WTiS$_3$Se in P3m1, no. 156 (in the unit cell of WZrS$_3$Se) was studied in rev-vdW-DF2, where its electronic DOS in a window of about ±0.2 eV centered on the Fermi energy equals 0.354 states/eV per atom.

AgCo$_7$O$_8$ in R$\bar{3}$m, no. 166 (under uniaxial strain of -1.5% in the [0001] direction) was studied in DFT (PBE), where its largest atomic spin magnetic moment equals 2.444 μB, its energy relative to the unstrained structure equals 0.605 meV per atom and its stress along the uniaxial loading direction (positive for tension) equals -1.221 GPa.

Within GW (G0W0@PBE), scandium orthotantalate in I$\bar{4}$m2, no. 119 is found to have a theoretical band gap of 4.3 eV.

fluorite-type cobalt disilicide in Fm$\bar{3}$m, no. 225 (under uniaxial strain of +2.4% in the [111] direction) was studied in GFN1-xTB (tight binding), where its lowest zone-center optical phonon frequency (negative if imaginary) equals 295.6 cm-1.

Within MACE-MPA-0 (machine-learned potential), Ru$_2$MoSi$_6$ in I4/mmm, no. 139 is found to have a volume of 13 Å^3/atom.

Sc$_2$BaSnO$_6$ in R3, no. 146 was studied in DFT (PBE), where its conduction-band effective mass equals 0.54 m_e.

Mn$_2$NiCo in Pmm2, no. 25 was studied in DFT (PBE), where its ΔH$_f$ equals 0.0 eV per atom.

AgNiPdSn in P3m1, no. 156 was studied in DFT (PBE), where its ΔH$_f$ equals 0.1 eV per atom.

ordered Zr$_{0.5}$Hf$_{0.5}$O$_2$ in I4$_1$/a, no. 88 was studied in GW (G0W0@PBE), where its theoretical lowest direct band-gap energy E$_{dir}$ equals 5.886 eV.

Within DFT-LDA, CsTe$_2$O$_6$ in Fd$\bar{3}$m, no. 227 (in the unit cell of CsSe$_2$O$_6$) is found to have an electronic DOS in a window of about ±0.4 eV centered on the Fermi energy of 0.094 states/eV per atom.

Experiment gives LiIn (Fd-3m) a volume of 19.53 Å³/atom (diffraction). LiIn in Pm$\bar{3}$m, no. 221 was studied in DFT-LDA, where its volume equals 18 Å^3/atom.

A sheet of SnCdSSe (in the unit cell of SnGeSSe) was studied in DFT-LDA, where its theoretical band gap equals 0.0 eV.

Within DFT (PBE), magnesium tin nitride in P3m1, no. 156 (biaxial ε$_∥$ = -2%, (0001) plane) is found to have an a-axis lattice constant of 3.384 Å, a lattice parameter c of 5.666 Å, a density ρ of 5.055 g/cm³, an avg. NN distance r$_{NN}$ of 2.050 Å, a distance from tin to the closest atom in its first coordination shell of 2.004 Å and a distance from tin to the furthest atom in its first coordination sphere of 2.138 Å.

InGa$_5$N$_6$ in Cm, no. 8 was studied in GLLB-SC, where its theoretical lowest direct band-gap energy E$_{dir}$ equals 2.258 eV.

cubic perovskite lead(II) titanate (relaxed from Pm-3m) was studied in DFT (PBEsol), where its energy per atom referenced to the P4mm structure equals 17.95 meV per atom.

Al$_2$CS in R3m, no. 160 (-3% equibiaxial strain in (0001), other strain components zero) was studied in DFT (PBE), where its static ε$_r$ equals 11.

Within MACE-MPA-0 (machine-learned potential), Pb3ZrHf2O9 in Cmm2 is found to have a volume of 15 Å^3/atom.

ordered HgS$_{0.6}$Te$_{0.4}$ in I$\bar{4}$m2, no. 119 was studied in Stillinger-Weber (force field), where its Hill shear modulus equals 16.86 GPa, its VRH Young's modulus equals 45.78 GPa, its c$_{11}$ equals 70.94 GPa, its c$_{12}$ equals 39.03 GPa, its c$_{13}$ equals 47.32 GPa and its c$_{33}$ equals 74.46 GPa.

V$_{13}$Co$_3$ in P4/mmm, no. 123 was studied in MACE-MPA-0 (machine-learned potential), where its Hill shear modulus equals 63.01 GPa, its VRH Young's modulus equals 171.4 GPa, its c$_{11}$ equals 293.8 GPa, its c$_{12}$ equals 158.9 GPa, its c$_{13}$ equals 162.3 GPa and its c$_{33}$ equals 282.0 GPa.

Experiment gives SrF2 (Fm-3m) a volume of 15.54 Å³/atom (diffraction). Within r2SCAN+rVV10, cubic strontium difluoride is found to have a volume of 16 Å^3/atom.

Within MACE-MPA-0 (machine-learned potential), ordered TiGa$_{0.5}$Al$_{0.5}$ in P4/mmm, no. 123 (biaxial ε$_∥$ = +0.75%, (001) plane) (remark: without LO-TO splitting) is found to have a highest optical phonon frequency at Γ of 286 cm-1.

MnVO$_3$ in P2$_1$/c, no. 14 was studied in r2SCAN meta-GGA, where its largest atomic spin magnetic moment equals 4.470 μB.

Within DFT (PBEsol), LaYTe6 in Amm2 is found to have an electronic DOS in a window of about ±0.2 eV centered on the Fermi energy of 0.250 states/eV per atom.

K$_2$AgFeF$_6$ in Fm$\bar{3}$m, no. 225 was studied in DFT (PBEsol), where its largest atomic spin magnetic moment equals 4.091 μB.

Within HSE06 hybrid DFT, zinc blende tin monocarbide is found to have a theoretical band gap of 1.5 eV.

Within PBE+D3(BJ), SnSSe in Cm, no. 8 (biaxial ε$_∥$ = +2%, (001) plane) (remark: doubtful) is found to have a hole effective mass (harmonic mean over directions) of 0.755 m_e.

Within r2SCAN meta-GGA, InAlSe$_3$ in R$\bar{3}$, no. 148 is found to have a density ρ of 5.450 g/cm³, an avg. NN distance r$_{NN}$ of 2.572 Å, an a-axis lattice constant of 6.648 Å, a lattice parameter c of 18.09 Å and an avg. NN distance at the Se site (3 neighbors) of 2.599 Å.

MnZn$_3$ in P4/mmm, no. 123 (+2.25% equibiaxial strain in (100), other strain components zero) was studied in DFT (PBE), where its net magnetic moment μ equals 0.0 Bohr magnetons per atom.

PbAl2SnO6 in P4/mmm (at 1.5 GPa) was studied in DFT (PBEsol), where its a-axis lattice constant equals 3.740 Å, its lattice parameter c equals 7.366 Å, its density ρ equals 7.669 g/cm³, its avg. NN distance r$_{NN}$ equals 1.994 Å and its avg. NN distance at the Al site (6 neighbors) equals 1.865 Å.

CdZn$_2$S$_2$Te in Imm2, no. 44 (in the unit cell of MgZn$_2$S$_2$Te) was studied in DFT (PBE) (remark: doubtful), where its static ε$_r$ equals 11.

Y2Zr2O7 in Fd-3m (-1.6% biaxial strain in the (001) plane) was studied in PET-OMat-S+D3(BJ) (machine-learned potential), where its energy relative to the unstrained structure equals 7.188 meV per atom and its mean in-plane stress (negative in compression) equals -5.647 GPa.

Within vdW-DF, PbSn$_4$S$_5$ in I4/mmm, no. 139 (remark: without LO-TO splitting) is found to have a highest optical phonon frequency at Γ of 216 cm-1.